Computed values

1. TeS₂ (R3̄m, No. 166): vdW-DF3-opt2 calculated band gap 0.30 eV
2. LuPd₂Ag (P4/mmm, No. 123), on the lattice of ScPd2Ag: LDA (VWN) calculated band gap 0.00 eV
3. ordered BeSe₀.₂₅S₀.₇₅ (I4mm, No. 107): LDA calculated band gap 3.04 eV
4. BaY₂ZnSe₅ (I4/mcm, No. 140), on the lattice of BaLa2ZnSe5: HISS calculated band gap 1.91 eV
5. Ca2SSe (P4/mmm), +0.75% biaxial strain in the (001) plane: HSE06 calculated band gap 3.24 eV
6. Ba2ScSbO6 (Fm-3m), +1.5% biaxial strain in the (001) plane: PBEsol calculated band gap 3.33 eV; vs observed: unstrained Ba2ScSbO6 (Fm-3m): band gap 4.2 eV (powder, diffuse reflectance)
7. LiSr₂O₆I (R3̄, No. 148): PBEsol+D3(BJ) calculated band gap 2.76 eV
8. MgZn₅SSe₅ (Cm, No. 8): r²SCANh calculated band gap 2.23 eV